Calculated properties

MgAg3 (I4/mmm)
functional: DFT-r2SCAN
basal-plane ρ$_e$-ph at 300 K: 2.993 μΩ cm
phonon-limited electrical resistivity ρ$_c$ at 300 K: 2.814 μΩ cm
EPC constant λ: 0.195
electron MFP at 300 K: 30.76 nm

Sr$_3$ZnMg$_3$Si$_2$ (P-62m), on the lattice of Sr3ZnAl3Si2
functional: DFT-r2SCAN
basal-plane ρ$_e$-ph at 300 K: 66.01 μΩ cm
phonon-limited electrical resistivity ρ$_c$ at 300 K: 48.76 μΩ cm
EPC constant λ: 0.407
electron MFP at 300 K: 5.532 nm

LaCuO$_3$ (R-3c), -2.4% uniaxial strain along [0001]
functional: DFT-r2SCAN
basal-plane ρ$_e$-ph at 300 K: 28.70 μΩ cm
phonon-limited electrical resistivity ρ$_c$ at 300 K: 27.55 μΩ cm
EPC constant λ: 0.399
electron MFP at 300 K: 6.378 nm

Hf$_2$Pd$_3$Ag (P4mm)
functional: DFT-r2SCAN
basal-plane ρ$_e$-ph at 300 K: 7.965 μΩ cm
phonon-limited electrical resistivity ρ$_c$ at 300 K: 12.39 μΩ cm
EPC constant λ: 0.135
electron MFP at 300 K: 20.82 nm

IrCu (R-3m)
functional: DFT-r2SCAN
remark: doubtful
basal-plane ρ$_e$-ph at 300 K: 12.69 μΩ cm
phonon-limited electrical resistivity ρ$_c$ at 300 K: 13.81 μΩ cm
EPC constant λ: 0.490
electron MFP at 300 K: 4.697 nm

LaPtZnAl2 (I4mm)
functional: DFT-r2SCAN
basal-plane ρ$_e$-ph at 300 K: 18.85 μΩ cm
phonon-limited electrical resistivity ρ$_c$ at 300 K: 34.36 μΩ cm
EPC constant λ: 0.435
electron MFP at 300 K: 6.738 nm

LaPt$_2$Sn (R-3m), on the lattice of LaPt2Ga
functional: DFT-PBEsol
basal-plane ρ$_e$-ph at 300 K: 16.93 μΩ cm
phonon-limited electrical resistivity ρ$_c$ at 300 K: 41.03 μΩ cm
EPC constant λ: 0.628
electron MFP at 300 K: 5.675 nm

ZrNi2Si2 (I4/mmm)
functional: DFT-PBEsol
basal-plane ρ$_e$-ph at 300 K: 15.42 μΩ cm
phonon-limited electrical resistivity ρ$_c$ at 300 K: 8.601 μΩ cm
EPC constant λ: 0.281
electron MFP at 300 K: 8.666 nm

RuPt$_3$ (P4/mmm)
functional: DFT-r2SCAN
basal-plane ρ$_e$-ph at 300 K: 9.615 μΩ cm
phonon-limited electrical resistivity ρ$_c$ at 300 K: 13.44 μΩ cm
EPC constant λ: 0.404
electron MFP at 300 K: 6.111 nm

Ca$_2$PtAuN (P4/mmm)
functional: DFT-r2SCAN
basal-plane ρ$_e$-ph at 300 K: 32.31 μΩ cm
phonon-limited electrical resistivity ρ$_c$ at 300 K: 6.638 μΩ cm
EPC constant λ: 0.262
electron MFP at 300 K: 11.02 nm

HfTiZnCu (P4mm), on the lattice of HfTiAuCu
functional: DFT-PBEsol
basal-plane ρ$_e$-ph at 300 K: 19.12 μΩ cm
phonon-limited electrical resistivity ρ$_c$ at 300 K: 73.04 μΩ cm
EPC constant λ: 0.276
electron MFP at 300 K: 6.916 nm

LiZn3 (P63/mmc)
functional: DFT-r2SCAN
basal-plane ρ$_e$-ph at 300 K: 6.734 μΩ cm
phonon-limited electrical resistivity ρ$_c$ at 300 K: 6.798 μΩ cm
EPC constant λ: 0.367
electron MFP at 300 K: 15.78 nm

YSc$_2$Rh$_3$ (P4/mmm)
functional: DFT-r2SCAN
basal-plane ρ$_e$-ph at 300 K: 4.926 μΩ cm
phonon-limited electrical resistivity ρ$_c$ at 300 K: 5.643 μΩ cm
EPC constant λ: 0.093
electron MFP at 300 K: 32.03 nm

Ba$_2$Ag (I4/mmm)
functional: DFT-r2SCAN
basal-plane ρ$_e$-ph at 300 K: 42.94 μΩ cm
phonon-limited electrical resistivity ρ$_c$ at 300 K: 43.15 μΩ cm
EPC constant λ: 0.388
electron MFP at 300 K: 5.406 nm

MgRh2CuB (P4/mmm)
functional: DFT-r2SCAN
basal-plane ρ$_e$-ph at 300 K: 27.46 μΩ cm
phonon-limited electrical resistivity ρ$_c$ at 300 K: 20.28 μΩ cm
EPC constant λ: 0.146
electron MFP at 300 K: 28.41 nm

Zr$_2$N (P4$_2$/mnm)
functional: DFT-r2SCAN
basal-plane ρ$_e$-ph at 300 K: 43.90 μΩ cm
phonon-limited electrical resistivity ρ$_c$ at 300 K: 15.81 μΩ cm
EPC constant λ: 0.409
electron MFP at 300 K: 5.802 nm

Nb$_4$ZnGeC$_2$ (P-6m2), on the lattice of Nb4AlGeC2
functional: DFT-PBEsol
basal-plane ρ$_e$-ph at 300 K: 50.13 μΩ cm
phonon-limited electrical resistivity ρ$_c$ at 300 K: 114.0 μΩ cm
EPC constant λ: 0.525
electron MFP at 300 K: 3.508 nm

YTi$_2$Al$_4$ (I4/mmm)
functional: DFT-r2SCAN
basal-plane ρ$_e$-ph at 300 K: 43.76 μΩ cm
phonon-limited electrical resistivity ρ$_c$ at 300 K: 28.04 μΩ cm
EPC constant λ: 0.400
electron MFP at 300 K: 4.294 nm

LaNi$_2$P$_2$ (I4/mmm)
functional: DFT-r2SCAN
basal-plane ρ$_e$-ph at 300 K: 39.11 μΩ cm
phonon-limited electrical resistivity ρ$_c$ at 300 K: 24.67 μΩ cm
EPC constant λ: 0.451
electron MFP at 300 K: 5.630 nm
expt.: resistivity 152 μΩ cm (polycrystal, 300 K, four-probe ac)

Ti$_2$Nb$_2$VN$_5$ (P3m1)
functional: DFT-r2SCAN
basal-plane ρ$_e$-ph at 300 K: 47.98 μΩ cm
phonon-limited electrical resistivity ρ$_c$ at 300 K: 349.1 μΩ cm
EPC constant λ: 0.550
electron MFP at 300 K: 3.958 nm

Ta$_2$NiAl$_3$ (R-3m)
functional: DFT-r2SCAN
basal-plane ρ$_e$-ph at 300 K: 23.36 μΩ cm
phonon-limited electrical resistivity ρ$_c$ at 300 K: 18.27 μΩ cm
EPC constant λ: 0.236
electron MFP at 300 K: 7.851 nm

Y$_2$AsTe (R-3m), on the lattice of Y2PTe
functional: DFT-PBEsol
basal-plane ρ$_e$-ph at 300 K: 16.10 μΩ cm
phonon-limited electrical resistivity ρ$_c$ at 300 K: 31.18 μΩ cm
EPC constant λ: 0.261
electron MFP at 300 K: 10.19 nm

TiMo$_2$GaC$_2$ (P6$_3$/mmc), on the lattice of TiMo2AlC2
functional: DFT-PBEsol
basal-plane ρ$_e$-ph at 300 K: 33.99 μΩ cm
phonon-limited electrical resistivity ρ$_c$ at 300 K: 102.8 μΩ cm
EPC constant λ: 0.435
electron MFP at 300 K: 4.127 nm

SrZnSi (P6$_3$/mmc)
functional: DFT-PBEsol
remark: doubtful
basal-plane ρ$_e$-ph at 300 K: 42.89 μΩ cm
phonon-limited electrical resistivity ρ$_c$ at 300 K: 168.0 μΩ cm
EPC constant λ: 0.205
electron MFP at 300 K: 9.262 nm